Calculated properties

Task: estimate the SCAN0 result for CsKRbAu3As2 (R3m) (1 + 1 superlattice).
Answer: computed bandgap 2.6 eV

Task: estimate the HSE12 result for Al₂Pt₂NiTi (Amm2, #38).
Answer: computed bandgap 0.0 eV

Q: What does HSE06 give for ZnGa₂S₄ (zinc thiogallate) (P4̄2m, #111)?
A: The computed bandgap is 3.2 eV.

Task: estimate the MN12-SX result for PtPdSi (P4/nmm, #129).
Answer: computed bandgap 0.0 eV

Q: What does PBEsol+DMFT give for Ga₂PdLaGe (Imm2, #44)?
A: The computed bandgap is 0.0 eV.

Task: estimate the HISS result for Cs2NiRhS4 (P2/c) (2 + 2 superlattice) (remark: doubtful).
Answer: computed bandgap 0.2 eV

Q: What does GW (G0W0 from r2SCAN) give for 2H-germanium carbide?
A: The computed bandgap is 3.3 eV.

Q: What does vdW-DF-C09 give for NiHf₄ (I4/mmm, #139)?
A: The computed bandgap is 0.0 eV.

Q: What does PBEsol+D3 give for GaInAsSb (P222₁, #17)?
A: The computed bandgap is 0.0 eV.

Task: estimate the PBEsol result for CeSrN₂ (R3̄m, #166).
Answer: computed bandgap 1.1 eV

Q: What does PBEsol give for SnCdCuAgSe₄ (I4̄, #82)?
A: The computed bandgap is 0.0 eV.

Q: What does TPSS give for Pt₂SrGe (R3̄m, #166)?
A: The computed bandgap is 0.0 eV.

Q: What does MS-B86bl give for bcc tantalum?
A: The computed bandgap is 0.0 eV.
In experiments on it, the band gap is 0 eV (a metal, no gap).

Q: What does r2SCAN+D4 give for Ba₂Sr₂SbBiO (I4mm, #107) (superlattice period 1 + 1)?
A: The computed bandgap is 0.9 eV.

Task: estimate the HSE06 result for wurtzite indium phosphide.
Answer: computed bandgap 1.5 eV
In experiments on InP (P63mc), the band gap is 1.42 eV (nanostructure, 300 K, photoluminescence).

Task: estimate the N12-SX result for rock-salt cadmium sulfide.
Answer: computed bandgap 1.1 eV
Experiment gives CdS (P63mc) a band gap of 2.41 eV.